| Crystal | Symmetry | Case | measured | Method | Volume per atom [Å^3/atom] |
|---|---|---|---|---|---|
| CdSc<sub>2</sub>Zr | P4/mmm, #123 | +1.5% (001) biaxial strain | - | PBEsol | 22.1 |
| Ga5N3Se3 | Pmm2 | - | - | BEEF-vdW | 17.1 |
| rock salt indium phosphide | Fm-3m, #225 | uniaxial strain ε = +2.4% along [110] | unstrained InP (F-43m): volume 25.41 Å³/atom (diffraction) | r2SCAN | 21.0 |
| ZrNi2Si5 | I4/mmm | - | - | r2SCAN | 13.7 |